* CdMgSSe (Pmn2$_1$): r²SCAN+D3(BJ) calculated band gap 2.36 eV
* HfRuIrAl (F-43m): MACE-MPA-0 (machine-learned potential) ΔH$_f$ -0.92 eV atom⁻¹
* O$_{16}$Sn$_7$Zr (P1): r2SCAN static dielectric constant ε$_0$ 17.6
* GaNbO$_4$ (F$\bar{4}$3m), +0.75% uniaxial deformation along [110]: LAK average volume per atom 25.9 Å³ per atom; vs experiment: unstrained GaNbO4 (C2): volume 12.59 Å³/atom (diffraction)